Simulation summary

MS0 run on Sr2Ca4Te5Se [C2/m] finished: formation energy = -1.85 eV atom⁻¹
vdW-DF2 run on chalcostibite copper antimony disulfide (remark: doubtful: it includes the strain energy of another functional's geometry) finished: formation energy = -0.32 eV atom⁻¹; vs experiment: formation enthalpy = -127 kJ/mol (at 298 K, by electromotive force measurements)
r²SCAN run on Ge1 Pd4 [Cmmm] finished: formation energy = -0.34 eV atom⁻¹
GGA-PBEsol run on LiHg2TlS4 [I-42m] finished: formation energy = -0.43 eV atom⁻¹
GGA-PBEsol run on As2 Ca1 Mg1 Rb2 [P-4m2] finished: formation energy = -0.75 eV atom⁻¹
GGA-PBEsol run on Cr4Zn [I4/m] finished: formation energy = 0.16 eV atom⁻¹
r²SCAN run on Si2CGe [P3m1] finished: formation energy = 0.33 eV atom⁻¹
HSE run on Al1 Pd1 Si2 Y1 [I-4m2] (remark: doubtful: it includes the strain energy of another functional's geometry) finished: formation energy = -0.82 eV atom⁻¹
r²SCAN+rVV10 run on B4 Y1 Zr1 [P6/mmm], superlattice with 1/1 periodicity finished: formation energy = -0.88 eV atom⁻¹
MS2 run on Ta3Mo4 [R3m] finished: formation energy = -0.14 eV atom⁻¹
PET-OMAD-S (machine-learned potential) run on Pb3HgSTe3 [R3m] finished: formation energy = -0.31 eV atom⁻¹
GGA-PBEsol run on Al4 As1 Sb3 [Pm-3m] finished: formation energy = 0.01 eV atom⁻¹
optB86b-vdW run on Mg1 Pb2 Se5 Sn2 [R3m] (remark: doubtful: it includes the strain energy of another functional's geometry) finished: formation energy = -0.65 eV atom⁻¹
r²SCAN+rVV10 run on Fe2 Ga1 Ni1 [F-43m] finished: formation energy = -0.19 eV atom⁻¹
PBEsol+D3 run on K2FCl [R-3m] finished: formation energy = -2.40 eV atom⁻¹
mBEEF run on In2AlBN4 [Amm2] finished: formation energy = -0.33 eV atom⁻¹
r²SCAN run on Si1 Ta1 Zr1 [P-62m] finished: formation energy = -0.69 eV atom⁻¹
HSE run on Cu1 Sb3 Zr2 [P-4m2] (remark: doubtful: it includes the strain energy of another functional's geometry) finished: formation energy = -0.58 eV atom⁻¹
r²SCAN run on O6 Si2 Zr1 [P-31m] finished: formation energy = -3.21 eV atom⁻¹
HSE run on As1 In4 N1 P2 [Pm] finished: formation energy = -0.13 eV atom⁻¹
PET-OMAD-S (machine-learned potential) run on Ca1 Li2 P2 Sr1 [P-3m1] finished: formation energy = -1.03 eV atom⁻¹
SCAN run on MgScAu2Si2 [P-6m2] (remark: doubtful: it includes the strain energy of another functional's geometry) finished: formation energy = -0.74 eV atom⁻¹
LDA run on La2 Pt1 Sn3 [Imm2] (remark: doubtful: it includes the strain energy of another functional's geometry) finished: formation energy = -0.77 eV atom⁻¹
GGA-PBEsol run on Ga5 Mo1 Sc2 [I4mm] finished: formation energy = -0.45 eV atom⁻¹